Simulation summary

PBEsol run on V2PdN (P63/mmc, no. 194) finished: bulk resistivity at room temperature = 17 micro-ohm cm
HISS run on BaInGeH (P3m1, no. 156) finished: electron band mass = 0.26 m0
B3LYP run on HgMg3S3Se (R3m, no. 160) (remark: without LO-TO splitting) finished: highest-frequency Γ mode without LO–TO splitting = 380 cm^-1
HSE12s run on Ti4PN2S (P-6m2) finished: atomic volume = 12 Å^3/atom
PBEsol run on NbNi5 (Cmmm, no. 65) finished: formation energy from the elements = -0.2 eV atom⁻¹
PBEsol run on La2AgCuSi2 (P-6m2, no. 187) finished: B0 = 86 GPa
SCAN+rVV10 run on LaPtIrP2 (I-4m2, no. 119) finished: formation energy from the elements = -1.0 eV atom⁻¹
PBEsol run on V6WSn (Pm-3, no. 200) (remark: without LO-TO splitting) finished: highest-frequency Γ mode without LO–TO splitting = 292 cm^-1
PET-OMat-S (machine-learned potential) run on Li2InGaSe4 (I-4, no. 82) finished: formation energy from the elements = -0.9 eV atom⁻¹
WC run on TaAgCu2 (I4/mmm, no. 139), on the lattice of TaRuCu2 finished: near-Fermi-level density of states (DOS, window half-width ≈ 0.2 eV) = 0.850 states/eV per atom, Fermi-surface average of vF = 3.079 10⁵ m/s
HSE06 run on BeO (P42/mnm, no. 136), +3% biaxial strain in the (110) plane finished: computed Eg = 8.6 eV; vs expt.: unstrained BeO (wurtzite, P63mc): band gap = 10.6 eV
r²SCAN run on Sc2N (P63mc), +3.6% biaxial strain in the (11-20) plane, other dimensions held finished: nearest-neighbor distance averaged over all atoms = 2.233 Å, minimum distance from N to its nearest neighbors = 2.220 Å, longest center-to-vertex distance in the N coordination polyhedron = 2.314 Å